DFT results

| formula | space group | theory | bulk modulus [GPa] | observed |
|---|---|---|---|---|
| TaW10Mo3As | P3m1 | r²SCAN | 285 | - |
| SiC | P-3m1 | r2SCAN+rVV10 | 225 | SiC (phase not stated): bulk modulus 217 GPa (ceramic, hot-pressed) |
| La4RhSn4 | C2/m | r²SCAN | 64 | - |
| NiTiF8 | C2 | r2SCAN+rVV10 | 49 | - |
| FePt | Pmma | r²SCAN | 212 | FePt (L1_0 tetragonal, P4/mmm): bulk modulus 231 GPa (300 K, high-pressure synchrotron powder XRD) |
| EuRhAsF | P4/nmm | r²SCAN | 82 | - |
| MgScHf2N4 | I-4m2 | r²SCAN | 232 | - |
| CdZn3In2Al2As4S4 | P1 | r²SCAN | 67 | - |